Computed values

BiSc4Te3 (space group P-6m2); r²SCAN+rVV10; average volume per atom 25.9 Å3/atom
GaCoHf (space group P-62m); r²SCAN; average volume per atom 15.1 Å3/atom
Pt₄PdSb₂ (space group I4/mcm); r²SCAN+rVV10; average volume per atom 18.6 Å3/atom
double perovskite strontium aluminum tantalate; HSE; average volume per atom 11.8 Å3/atom
Zr₄BN₂ (space group C2/m); r²SCAN; average volume per atom 14.8 Å3/atom
Al9CrO12(BO3)2 (space group P1); r²SCAN+U; average volume per atom 11.1 Å3/atom
Mo₃Cs₂O₁₀ (space group C2/c); r²SCANh; average volume per atom 19.4 Å3/atom
V₃Si₂O₈ (space group P2₁/c); r²SCAN+U+rVV10; average volume per atom 10.8 Å3/atom
TaMnO₄ (space group P2/c); r²SCAN; average volume per atom 10.9 Å3/atom
germanous oxide (GeO) (space group P2₁2₁2₁); r²SCAN; average volume per atom 15.5 Å3/atom
Zn(IO3)2·H2O (space group P21/c); r²SCAN0; average volume per atom 13.5 Å3/atom
BeK₂O₂ (space group P2₁/c); r²SCAN; average volume per atom 15.8 Å3/atom
Al₄ZnAs₄Se (space group R3m); r²SCAN; average volume per atom 22.9 Å3/atom
Mg3Rh4Al (space group Im-3m); r²SCAN; average volume per atom 14.2 Å3/atom
ditantalum pentoxide (Ta₂O₅) (space group C2); r²SCANh; average volume per atom 11.1 Å3/atom; vs measured: Ta2O5 (Pmmm): volume 12.73 Å³/atom (diffraction)
Pt₃Zr₅ (space group P6₃/mcm); r²SCAN; average volume per atom 19.9 Å3/atom